Calculated properties

At the r2SCAN meta-GGA level, Al₂Si₂O₇ in #227 shows a theoretical density of 4.06 g/cm3 and a cohesive energy per atom of 6.13 eV per atom. Experiment gives Al2Si2O7 (metakaolinite) a density of 2.6 g/cm³ (298 K). At the G0W0@r²SCAN (with r²SCAN's spin-orbit coupling added) level, Bi2OF4 in C2/c shows a calculated Eg^dir (G0W0+SOC) of 5.81 eV and a calculated energy difference between the lowest direct and fundamental quasiparticle gaps (G₀W₀ including spin–orbit coupling) of 0.08 eV. According to r2SCAN meta-GGA, Sc3C2 in C2/m (remark: the magnetic order is undecided) has a largest site-resolved magnetic moment of 0.08 μB, a saturation magnetisation μ_0M_s of 0.13 T and an abs((N_↑ − N_↓)/(N_↑ + N_↓)) at EF of 61 %. According to the study of a defect in HSE06 (with r²SCAN's lattice and size correction), H in an interstitial position in LiBeSb in #216 has a depth of the defect donor level from the conduction band edge (HSE06 hybrid functional) of 1.31 eV, a HSE06 defect acceptor level above the VBM of 0.22 eV, a deepest defect level from the nearest band edge (HSE06) of 0.22 eV and an E_f(H_i⁺, EF = E_VBM) from HSE06 referenced to H₂(g) of 1.89 eV. At the r²SCAN+U level, MoO3 in P213 shows an enthalpy of formation of -1.87 eV per atom. In the lab, MoO3 (molybdite, Pnma) shows a formation enthalpy of -745.2 kJ/mol (298.15 K). According to r2SCAN meta-GGA, Na₂NbF₆ in #162 has a mean atomic volume of 13.4 Å3/atom. Measurements on Na2NbF6 (P42/mnm) find a volume of 14.51 Å³/atom (diffraction). At the r²SCAN+rVV10 level, AgMo6Te6 in C2/m shows a theoretical density of 7.38 g/cm3, a formation energy ΔEcp relative to the most competing phases of -8 meV atom⁻¹, a cohesive energy per atom of 4.41 eV per atom and a Fermi-level density of states of 0.28 per eV per atom. At the r²SCAN+rVV10 level, Ag₂HgSiO₄(010) surface in #42 shows a γ_surf of 0.60 J/m2. At the r²SCANh level, TlCu₁₈In₈Ga₉O₃₆ in #164 shows a mean atomic volume of 12.2 Å3/atom. According to r²SCANh, MoGa₆Al₇Sb₆As₇O in #1 has a calculated Eg^dir of 0.73 eV, a theoretical density of 4.73 g/cm3 and a formation energy ΔEcp relative to the most competing phases of 237 meV atom⁻¹. According to r2SCAN meta-GGA, orthorhombic calcium hydride has a total magnetic moment per atom of 0.00 μB/atom. According to r2SCAN meta-GGA, GaAlF6 in R-3 has an electronic contribution to the dielectric constant from r2SCAN of 2.07. According to r2SCAN meta-GGA, interstitial He in Hf5Ti4N10 in P2/m has a binding energy for single-He insertion of -0.77 eV, an excess volume of the cell with one added He atom over the pristine cell of 1.5 Å3 and a M_tot(host cell + one He atom) − M_tot(host cell) of 0.00 μB. At the HSE06 hybrid DFT level, RhTaO₄ in #109 shows a calculated VBM–CBM gap of 2.73 eV. At the r²SCAN with independent particles and HSE06's gap level, Hg₂Ta₂O₇ in #227 (gap: HSE06, wavelength: 589, thickness: 500) shows a spread in the absorption edge across light polarizations of 0.00 eV, an absorption coefficient at 589 nm of 0.00 per μm, a photovoltaic efficiency limit for an absorber thickness of 500 nm of 6.2 % and a high-frequency dielectric constant ε∞ in the independent-particle approximation of 5.39. According to r2SCAN meta-GGA, Mn₃Co₂As₅(10-12) surface in #194 has a γ_surf of 1.02 J/m2. According to r2SCAN meta-GGA, Ba5Pt2In in I4/mcm has an enthalpy of formation of -0.67 eV per atom. According to r2SCAN meta-GGA, B₅C₂N₅(001) surface in #2 has a valence band maximum below the vacuum level of 4.72 eV. According to r2SCAN meta-GGA, AgZn₆Al₁₇O₃₂ in #115 has a total magnetic moment per atom of 0.00 μB/atom. According to r²SCAN+U+rVV10, MnHPO₃·H₂O in #9 has a bulk modulus K of 28 GPa. At the r²SCAN+rVV10 level, CuHgBe₂GaTe₅ in #20 shows an enthalpy of formation of -0.32 eV per atom. According to r²SCAN+rVV10, Sc₃SbTe₃ in #10 has a total magnetic moment per atom of 0.00 μB/atom. According to r²SCAN+rVV10, NaTaB₃ in #166 has a theoretical density of 6.82 g/cm3, a formation energy ΔEcp relative to the most competing phases of 53 meV atom⁻¹, a cohesive energy per atom of 6.13 eV per atom and a Fermi-level density of states of 0.20 per eV per atom. According to r2SCAN meta-GGA, CaIrGe3 in Pm-3n has a mean atomic volume of 18.3 Å3/atom.